{"compound": "AcScO2Se", "space_group": "P4mm", "method": "r2SCAN meta-GGA", "volume [Å³/atom]": 20}
{"compound": "ErIrGa", "space_group": "Pnma", "method": "r2SCAN meta-GGA", "volume [Å³/atom]": 18}
{"compound": "monoclinic cobalt tin germanide (Co2SnGe)", "space_group": "P21/c, no. 14", "method": "r2SCAN meta-GGA", "volume [Å³/atom]": 15}
{"compound": "La2NiRhSi4", "space_group": "Amm2", "method": "r2SCAN meta-GGA", "volume [Å³/atom]": 19}
{"compound": "NaPaTiO5", "space_group": "C2/c", "method": "r2SCAN meta-GGA", "volume [Å³/atom]": 16}
{"compound": "orthorhombic Sc-Ru-Al compound ScRu6Al5", "space_group": "Immm, no. 71", "method": "r2SCAN meta-GGA", "volume [Å³/atom]": 14}
{"compound": "monoclinic Co7Na4O24P6", "space_group": "Cm, no. 8", "method": "r2SCAN+U", "volume [Å³/atom]": 12, "expt.": "volume = 11.48 Å³/atom (293 K, diffraction)"}
{"compound": "monoclinic vanadium molybdenum telluride (V2MoTe6)", "space_group": "C2/m, no. 12", "method": "r2SCAN+rVV10", "volume [Å³/atom]": 26}